{"formula": "Pt3PdCo4", "sg": "P4mm", "xc": "EAM (force field)", "G_VRH [GPa]": 64.46, "VRH Young's modulus [GPa]": 176.4, "C11 [GPa]": 333.7, "C12 [GPa]": 158.7, "C13 [GPa]": 199.7, "C33 [GPa]": 237.7}
{"formula": "LaCoRhPt3", "sg": "Imma", "xc": "SevenNet-l3i5 (machine-learned potential)", "remark": "not the ground state", "G_VRH [GPa]": 56.76, "VRH Young's modulus [GPa]": 153.2, "ν (Hill average)": 0.350, "longitudinal sound velocity v_l (polycrystalline) [km/s]": 4.265, "transverse elastic wave velocity in the polycrystal [km/s]": 2.049, "Debye temperature from elastic constants [K]": 261.0}
{"formula": "Ti5In3", "sg": "Cmmm", "xc": "PET-OMAD-S (machine-learned potential)", "G_VRH [GPa]": 40.25, "VRH Young's modulus [GPa]": 106.8, "ν (Hill average)": 0.326, "longitudinal sound velocity v_l (polycrystalline) [km/s]": 4.818, "transverse elastic wave velocity in the polycrystal [km/s]": 2.447, "Debye temperature from elastic constants [K]": 311.4}
{"formula": "Sc4PtCo2Ga", "sg": "R-3m", "xc": "PET-OMat-S (machine-learned potential)", "G_VRH [GPa]": 44.84, "VRH Young's modulus [GPa]": 117.8, "C11 [GPa]": 174.1, "C12 [GPa]": 76.96, "C13 [GPa]": 66.04, "C33 [GPa]": 182.3}
{"formula": "TlSe-type TlInSe2", "xc": "DFT-r2SCAN", "G_VRH [GPa]": 14.08, "VRH Young's modulus [GPa]": 36.18, "C11 [GPa]": 43.06, "C12 [GPa]": 16.86, "C13 [GPa]": 14.94, "experimental value": "C11 42.11 GPa (single crystal, ultrasonic pulse-echo overlap), C12 12.59 GPa (single crystal, ultrasonic pulse-echo overlap), C13 8.93 GPa (single crystal, ultrasonic pulse-echo overlap)"}
{"formula": "InSeS", "sg": "C2/m", "xc": "PET-MAD-S 1.6+D3(BJ) (machine-learned potential)", "G_VRH [GPa]": 23.91, "VRH Young's modulus [GPa]": 61.15, "ν (Hill average)": 0.279}
{"formula": "In4Al3P6Sb", "sg": "R3m", "xc": "PET-OMat-S (machine-learned potential)", "G_VRH [GPa]": 32.69, "VRH Young's modulus [GPa]": 83.31, "C11 [GPa]": 109.4, "C12 [GPa]": 39.32, "C13 [GPa]": 33.07, "C33 [GPa]": 124.4}
{"formula": "CsH", "sg": "Fm-3m", "case": "on the lattice of RbH", "xc": "WC", "G_VRH [GPa]": 9.98, "VRH Young's modulus [GPa]": 25.31, "C11 [GPa]": 48.45, "C12 [GPa]": 3.08, "C44 [GPa]": 5.33}
{"formula": "Mg4La2AuAg", "sg": "Pm", "xc": "PET-OMat-S (machine-learned potential)", "G_VRH [GPa]": 20.68, "VRH Young's modulus [GPa]": 54.27, "frequency of the highest optical mode at Γ in the computed cell [cm-1]": 240.9, "configurational energy relative to the ordered Amm2 structure containing 67% unlike pairs [meV per atom]": -0.761, "ν (Hill average)": 0.312, "longitudinal sound velocity v_l (polycrystalline) [km/s]": 3.669}
{"formula": "CoCuAl2", "sg": "P4/mmm", "xc": "PET-OMat-S (machine-learned potential)", "G_VRH [GPa]": 66.29, "VRH Young's modulus [GPa]": 171.8, "C11 [GPa]": 192.7, "C12 [GPa]": 115.9, "C13 [GPa]": 120.9, "C33 [GPa]": 164.1}
{"formula": "Pu2O2Se", "sg": "P-3m1", "xc": "MACE-MPA-0 (machine-learned potential)", "G_VRH [GPa]": 51.85, "VRH Young's modulus [GPa]": 133.7, "C11 [GPa]": 160.1, "C12 [GPa]": 78.87, "C13 [GPa]": 70.26, "C33 [GPa]": 192.0}
{"formula": "LaYRe2CSi2", "sg": "Cm", "xc": "PET-OMat-S (machine-learned potential)", "G_VRH [GPa]": 61.28, "VRH Young's modulus [GPa]": 156.9, "ν (Hill average)": 0.281, "longitudinal sound velocity v_l (polycrystalline) [km/s]": 4.800, "transverse elastic wave velocity in the polycrystal [km/s]": 2.651, "Debye temperature from elastic constants [K]": 334.4}
{"formula": "Zr4W", "sg": "I4/m", "xc": "PET-OMat-S (machine-learned potential)", "G_VRH [GPa]": 23.89, "VRH Young's modulus [GPa]": 65.69, "C11 [GPa]": 114.4, "C12 [GPa]": 71.36, "C13 [GPa]": 69.88, "C33 [GPa]": 140.6}
{"formula": "HfCo2Al", "sg": "P4/mmm", "xc": "MACE-MPA-0 (machine-learned potential)", "G_VRH [GPa]": 80.11, "VRH Young's modulus [GPa]": 208.5, "C11 [GPa]": 245.3, "C12 [GPa]": 138.4, "C13 [GPa]": 132.8, "C33 [GPa]": 276.3}
{"formula": "Ti2Ru2In", "sg": "P4/mbm", "xc": "PET-OMat-S (machine-learned potential)", "G_VRH [GPa]": 33.09, "VRH Young's modulus [GPa]": 92.33, "C11 [GPa]": 189.4, "C12 [GPa]": 154.3, "C13 [GPa]": 91.21, "C33 [GPa]": 269.6}
{"formula": "PtCu6Al7", "sg": "P2/m", "xc": "DFT-r2SCAN", "remark": "doubtful", "G_VRH [GPa]": 31.67, "VRH Young's modulus [GPa]": 88.32, "ν (Hill average)": 0.395, "longitudinal sound velocity v_l (polycrystalline) [km/s]": 5.137, "transverse elastic wave velocity in the polycrystal [km/s]": 2.144, "Debye temperature from elastic constants [K]": 305.7}
{"formula": "C4Br4S3", "sg": "P-1", "xc": "rVV10", "G_VRH [GPa]": 6.16, "VRH Young's modulus [GPa]": 16.27, "ν (Hill average)": 0.320}
{"formula": "AgTaF6", "sg": "P4_2/mcm", "xc": "DFT-r2SCAN", "G_VRH [GPa]": 4.06, "VRH Young's modulus [GPa]": 11.79, "C11 [GPa]": 54.69, "C12 [GPa]": 38.24, "C13 [GPa]": 32.30}
{"formula": "Mg2Be3S4Se", "sg": "Imm2", "xc": "PET-OMAD-S (machine-learned potential)", "G_VRH [GPa]": 33.72, "VRH Young's modulus [GPa]": 87.62, "ν (Hill average)": 0.299, "longitudinal sound velocity v_l (polycrystalline) [km/s]": 6.674, "transverse elastic wave velocity in the polycrystal [km/s]": 3.571, "Debye temperature from elastic constants [K]": 455.1}
{"formula": "Fe2Pt2CoNi2", "sg": "C2/m", "xc": "PET-OMat-S (machine-learned potential)", "G_VRH [GPa]": 114.5, "VRH Young's modulus [GPa]": 277.1, "ν (Hill average)": 0.210, "longitudinal sound velocity v_l (polycrystalline) [km/s]": 4.819, "transverse elastic wave velocity in the polycrystal [km/s]": 2.921, "Debye temperature from elastic constants [K]": 420.0}
{"formula": "BaInCuTe2Se", "sg": "Cmc2_1", "xc": "PET-OMat-S (machine-learned potential)", "G_VRH [GPa]": 11.46, "VRH Young's modulus [GPa]": 30.58, "ν (Hill average)": 0.335, "longitudinal sound velocity v_l (polycrystalline) [km/s]": 2.760, "transverse elastic wave velocity in the polycrystal [km/s]": 1.376, "Debye temperature from elastic constants [K]": 148.4}
{"formula": "TaRu7", "sg": "Fm-3m", "xc": "SevenNet-0 (machine-learned potential)", "G_VRH [GPa]": 28.08, "VRH Young's modulus [GPa]": 81.42, "C11 [GPa]": 302.9, "C12 [GPa]": 255.2, "C44 [GPa]": 31.30, "ν (Hill average)": 0.450}
{"formula": "LaCoPtSi2", "sg": "P4/nmm", "xc": "SevenNet-l3i5 (machine-learned potential)", "G_VRH [GPa]": 38.29, "VRH Young's modulus [GPa]": 104.8, "C11 [GPa]": 177.5, "C12 [GPa]": 91.00, "C13 [GPa]": 121.0, "C33 [GPa]": 182.0}
{"formula": "YNi2TaO6", "sg": "R3", "case": "in the ScNi2TaO6 lattice", "xc": "CHGNet 0.3.0 (machine-learned potential)", "G_VRH [GPa]": 43.30, "VRH Young's modulus [GPa]": 120.5, "C11 [GPa]": 275.2, "C12 [GPa]": 203.3, "C13 [GPa]": 150.5, "C33 [GPa]": 189.0}
{"formula": "MgGe2", "sg": "R-3m", "xc": "PET-MAD-S 1.6 (machine-learned potential)", "G_VRH [GPa]": 31.60, "VRH Young's modulus [GPa]": 80.55, "C11 [GPa]": 108.7, "C12 [GPa]": 26.68, "C13 [GPa]": 42.43, "C33 [GPa]": 95.39}
{"formula": "In2Ga2Al2SbN5", "sg": "C2", "xc": "PET-MAD-S 1.6 (machine-learned potential)", "G_VRH [GPa]": 56.46, "VRH Young's modulus [GPa]": 148.1, "ν (Hill average)": 0.311, "longitudinal sound velocity v_l (polycrystalline) [km/s]": 5.954, "transverse elastic wave velocity in the polycrystal [km/s]": 3.118, "Debye temperature from elastic constants [K]": 424.4}
{"formula": "CdAl2O4", "sg": "P-42m", "case": "in the CdGa2O4 lattice", "xc": "DFT-PBEsol", "G_VRH [GPa]": 41.76, "VRH Young's modulus [GPa]": 107.6, "C11 [GPa]": 117.6, "C12 [GPa]": 81.04, "C13 [GPa]": 56.14}
{"formula": "Ti2Mn4Al3", "sg": "P-3m1", "xc": "PET-OMat-S (machine-learned potential)", "G_VRH [GPa]": 74.87, "VRH Young's modulus [GPa]": 191.9, "C11 [GPa]": 256.9, "C12 [GPa]": 100.6, "C13 [GPa]": 74.52, "C33 [GPa]": 304.1}
{"formula": "BaSr3O3", "sg": "Imm2", "xc": "SevenNet-l3i5 (machine-learned potential)", "G_VRH [GPa]": 11.42, "VRH Young's modulus [GPa]": 31.40, "frequency of the highest optical mode at Γ in the computed cell [cm-1]": 328.3, "configurational energy (R3m ordering taken as zero) [meV per atom]": 1.603, "ν (Hill average)": 0.375, "longitudinal sound velocity v_l (polycrystalline) [km/s]": 3.892}
{"formula": "Sb6S2Te7", "sg": "C2/m", "xc": "MACE-MPA-0+D3(BJ) (machine-learned potential)", "G_VRH [GPa]": 16.13, "VRH Young's modulus [GPa]": 41.92, "ν (Hill average)": 0.299, "longitudinal sound velocity v_l (polycrystalline) [km/s]": 2.993, "transverse elastic wave velocity in the polycrystal [km/s]": 1.602, "Debye temperature from elastic constants [K]": 171.9}
{"formula": "In4SiO8", "sg": "C2/m", "xc": "SevenNet-0 (machine-learned potential)", "G_VRH [GPa]": 44.91, "VRH Young's modulus [GPa]": 117.4, "ν (Hill average)": 0.307, "longitudinal sound velocity v_l (polycrystalline) [km/s]": 5.293, "transverse elastic wave velocity in the polycrystal [km/s]": 2.794, "Debye temperature from elastic constants [K]": 389.0}
{"formula": "Ag2ZnSnS4", "sg": "P-42c", "xc": "MACE-MPA-0 (machine-learned potential)", "G_VRH [GPa]": 15.06, "VRH Young's modulus [GPa]": 41.11, "C11 [GPa]": 62.74, "C12 [GPa]": 47.77, "C13 [GPa]": 45.32, "C33 [GPa]": 56.76}